{"compound": "NiPtSi", "space_group": "P4/nmm, tetragonal", "method": "MACE-MPA-0 (machine-learned potential)", "remark": "without LO-TO splitting", "highest optical phonon frequency at Γ [1/cm]": 414}
{"compound": "IrCuK2H6", "space_group": "P-3m1, trigonal", "system": "ε_biax = +1% in the (0001) plane", "method": "vdW-DF-cx", "remark": "without LO-TO splitting", "highest optical phonon frequency at Γ [1/cm]": 1931}
{"compound": "wurtzite CdO", "space_group": "P63mc", "system": "+4.5% biaxial strain in the (10-10) plane", "experiment": "unstrained CdO (rocksalt, Fm-3m): highest zone-centre phonon = 262 cm⁻¹ (infrared measurements)", "method": "PBEsol", "remark": "without LO-TO splitting", "highest optical phonon frequency at Γ [1/cm]": 437}
{"compound": "B4PSb3", "space_group": "R3m, rhombohedral", "method": "PBEsol", "remark": "without LO-TO splitting", "highest optical phonon frequency at Γ [1/cm]": 744}
{"compound": "WC-type ZrSe", "method": "BEEF-vdW", "remark": "without LO-TO splitting", "highest optical phonon frequency at Γ [1/cm]": 228}
{"compound": "iron diantimonide", "space_group": "I4/mcm, tetragonal", "experiment": "FeSb2 (orthorhombic Pnnm): highest zone-centre phonon = 276.9 cm⁻¹ (single crystal, 5 K, infrared reflectance)", "method": "HSE06", "remark": "doubtful; without LO-TO splitting", "highest optical phonon frequency at Γ [1/cm]": 163}
{"compound": "SnSi5", "space_group": "Imm2, orthorhombic", "method": "r2SCAN", "remark": "without LO-TO splitting", "highest optical phonon frequency at Γ [1/cm]": 503}
{"compound": "WTa2SiC4", "space_group": "P3m1, trigonal", "system": "ε_biax = -0.8% in the (0001) plane", "method": "r2SCAN", "remark": "without LO-TO splitting", "highest optical phonon frequency at Γ [1/cm]": 743}
{"compound": "Sn2HfO6", "space_group": "P-31m, trigonal", "system": "ε_[0001] = -1.2%, uniaxial", "method": "N12", "remark": "without LO-TO splitting", "highest optical phonon frequency at Γ [1/cm]": 721}
{"compound": "L10 IrTa", "method": "PBEsol", "remark": "without LO-TO splitting", "highest optical phonon frequency at Γ [1/cm]": 180}
{"compound": "Ga2In2AsSbP2", "space_group": "Pm, monoclinic", "system": "P = 2 GPa", "method": "PET-OMAD-S (machine-learned potential)", "remark": "without LO-TO splitting", "highest optical phonon frequency at Γ [1/cm]": 364}
{"compound": "AlAuTe2", "space_group": "I-42d, tetragonal", "method": "HSE06", "remark": "without LO-TO splitting", "highest optical phonon frequency at Γ [1/cm]": 316}
{"compound": "gallium germanium telluride", "space_group": "C2/m, monoclinic", "system": "uniaxial ε_[100] = +2.25%, ε_⊥ = 0", "experiment": "unstrained GaGeTe (alpha, trigonal layered, R-3m): highest zone-centre phonon = 296 cm⁻¹ (300 K, Raman scattering)", "method": "rVV10", "remark": "doubtful: it relaxed to a cell whose proportions differ from the given one's by over 8%; without LO-TO splitting", "highest optical phonon frequency at Γ [1/cm]": 257}
{"compound": "Ga2InBAs4", "space_group": "R3m, rhombohedral", "method": "r2SCAN", "remark": "without LO-TO splitting", "highest optical phonon frequency at Γ [1/cm]": 630}
{"compound": "Hf2InAlC", "space_group": "P4/mmm", "method": "PET-OMAD-S (machine-learned potential)", "remark": "without LO-TO splitting", "highest optical phonon frequency at Γ [1/cm]": 740}
{"compound": "Ga3In2P3As2", "space_group": "R3m, rhombohedral", "system": "ε_biax = +1% in the (11-20) plane", "method": "MACE-MPA-0+D3(BJ) (machine-learned potential)", "remark": "without LO-TO splitting", "highest optical phonon frequency at Γ [1/cm]": 357}
{"compound": "V4As2CN", "space_group": "P-3m1, trigonal", "method": "PET-OMAD-S (machine-learned potential)", "remark": "without LO-TO splitting", "highest optical phonon frequency at Γ [1/cm]": 666}
{"compound": "WVGe2Si2", "space_group": "Cm", "method": "PBEsol", "remark": "without LO-TO splitting", "highest optical phonon frequency at Γ [1/cm]": 391}
{"compound": "SnAlRe", "space_group": "I4mm, tetragonal", "method": "SOGGA", "remark": "without LO-TO splitting", "highest optical phonon frequency at Γ [1/cm]": 363}
{"compound": "RbC2N2Br", "space_group": "C2/m, monoclinic", "system": "using the KC2N2Br cell parameters", "method": "r2SCAN", "remark": "without LO-TO splitting", "highest optical phonon frequency at Γ [1/cm]": 2228}
{"compound": "InRuSc2", "space_group": "P4/mmm, tetragonal", "system": "P = 6 GPa", "method": "r2SCAN", "remark": "without LO-TO splitting", "highest optical phonon frequency at Γ [1/cm]": 316}
{"compound": "NiAuPb2", "space_group": "P-3m1", "method": "PBEsol", "remark": "without LO-TO splitting", "highest optical phonon frequency at Γ [1/cm]": 200}
{"compound": "rock-salt lead telluride", "system": "ε_[110] = +2.25%, uniaxial", "experiment": "unstrained PbTe (rock salt, Fm-3m): highest zone-centre phonon = 18 cm⁻¹ (5 K, optical spectroscopy)", "method": "r2SCAN", "remark": "without LO-TO splitting", "highest optical phonon frequency at Γ [1/cm]": 22}
{"compound": "La2NiInC", "space_group": "P4/mmm", "method": "HSE06", "remark": "without LO-TO splitting", "highest optical phonon frequency at Γ [1/cm]": 737}